Calculated properties

| Formula | Space group | System | Theory | Remark | Result | expt. |
|---|---|---|---|---|---|---|
| In$_{2}$GaAl$_{5}$N$_{8}$ | P3m1 | - | PBE | - | cell length a 3.241 angstrom; length of lattice vector c 21.19 angstrom; mass per unit volume 4.705 g/cm^3; average nearest-neighbor distance ⟨d$_{NN}$⟩ 1.934 angstrom; d$_{min}$(Ga–first shell) 1.947 angstrom; largest Ga–ligand distance in the first coordination shell 1.980 angstrom | - |
| Hf2Ru2AsP | P-6 | +2% biaxial strain in the (0001) plane | LDA | - | DOS within ~0.4 eV of E$_{F}$ 0.581 states/eV per atom; energy relative to the unstrained structure 12.33 meV per atom; mean biaxial stress (tension positive) 6.551 GPa | - |
| GaAlN$_{2}$ | P3m1 | - | GW (G0W0 from PBE) | - | theoretical bandgap energy 3.82 eV | - |
| CdZnSeTe | P3m1 | - | PET-MAD-S 1.6 (machine-learned potential) | - | average volume per atom 28.7 Å3/atom | - |
| HfTiW$_{4}$ | F$\bar{4}$3m | +3% shear strain between [001] and [110] | PBE | - | average nearest-neighbor distance ⟨d$_{NN}$⟩ 2.795 angstrom; d$_{min}$(W–first shell) 2.639 angstrom; largest W–ligand distance in the first coordination shell 2.699 angstrom | - |
| Sn3GeO8 | C2/m | +3% biaxial strain in the (001) plane, other dimensions held | PBEsol | - | energy relative to the unstrained structure 27.14 meV per atom; mean biaxial stress (tension positive) 12.32 GPa | - |
| wurtzite gallium phosphide | P6$_{3}$mc | +0.5% uniaxial strain along [1-100] | PBEsol | without LO-TO splitting | maximum zone-center phonon frequency (no LO-TO splitting) 366 cm-1 | unstrained GaP (zinc blende, F-43m): highest zone-centre phonon 367 cm⁻¹ (Raman spectroscopy) |
| demicheleite-(Cl) (BiSCl) | Pnma | +4.5% uniaxial strain along [001] | optB88-vdW | - | average volume per atom 27.1 Å3/atom | unstrained BiSCl (Pnma): volume 25.79 Å³/atom (diffraction) |
| InGa3TeSe3 | P3m1 | at 6 GPa | HSE06+D3(BJ) | - | theoretical bandgap energy 0.21 eV | - |
| Mn3SnC | P-4m2 | - | MACE-MPA-0 (machine-learned potential) | - | average volume per atom 12.4 Å3/atom | - |
| hcp magnesium | - | - | RPBE | - | ρ × λ parallel to the c axis 9.063 10⁻¹⁶ Ω m² | - |
| SnHfO$_{3}$ | R$\bar{3}$ | +1.5% biaxial strain in the (0001) plane | rev-vdW-DF2 | - | theoretical lowest direct bandgap 3.299 eV | - |